| formula | symmetry | system | method | remark | result |
|---|---|---|---|---|---|
| GaFeB | Cmcm, #63 | - | r2SCAN | - | shear modulus μ 71 GPa; Young's modulus 184 GPa |
| Mo3CuCsO10 | P21/m, #11 | - | HSE06 | - | net magnetization 0.00 μB per atom |
| AlIn3O6 | Ia-3, #206 | - | r2SCAN | - | atomic volume 11.9 Å³ per atom |
| WTaC2 | P63/mmc, #194 | (10-13) surface | r2SCAN | - | surface energy per unit area 1.99 J m-2 |
| V4AlMg2LiO8 | C222, #21 | - | r2SCAN+U | - | smallest principal value of the conduction-band effective mass tensor 0.41 mₑ; m*e along the heaviest axis 0.50 mₑ; interband spacing to the next-higher band at the electron band edge 0.40 eV; minimum energy separation to the next conduction band for states near the CBM 0.30 eV; energy of the lowest opposite-spin conduction state above the conduction band minimum 0.11 eV; hole effective mass in the lightest direction 1.38 mₑ |
| Na3K | P63/mmc, #194 | - | r2SCAN | - | net magnetization 0.00 μB per atom |
| ZnBi8Sr3O24 | P-31m, #162 | - | r2SCAN+rVV10 | - | computed band gap Eg 1.17 eV |
| ZnMgPN3 | Cc, #9 | - | a hybrid's calculation of manganese's light (HSE06 ΔSCF on r2SCAN+U's structure, scaled to measurement) | - | Mn²⁺ photoluminescence (PL) energy 1.77 eV |
| ScLaO3 | R3c, #161 | (01-12) surface | r2SCAN | may be polar | surface energy per unit area 1.47 J m-2 |
| Ga2InZnAs3Te | Cmc21, #36 | - | r2SCAN+rVV10 | - | formation enthalpy -0.39 eV atom⁻¹ |
| AlLa3N | P63/mmc, #194 | (20-21) surface | r2SCAN | - | surface energy per unit area 0.96 J m-2 |
| SnCs4Se4 | P-43n, #218 | (100) surface | r2SCAN+rVV10 | - | surface energy per unit area 0.27 J m-2 |
| Zn8N3H8O2F11 | P1, #1 | (101) surface | r2SCAN | - | surface energy per unit area 0.34 J m-2 |
| TcWNb10Bi4O36 | P-1, #2 | - | r2SCAN | - | shear modulus μ 71 GPa; Young's modulus 171 GPa |
| Lu7CmMo12O48 | P1, #1 | - | HSE06 | - | computed minimum vertical gap between the valence and conduction bands 4.96 eV |
| Ni2MgY2 | P4/mbm, #127 | - | PBEsol | - | bulk modulus 77 GPa |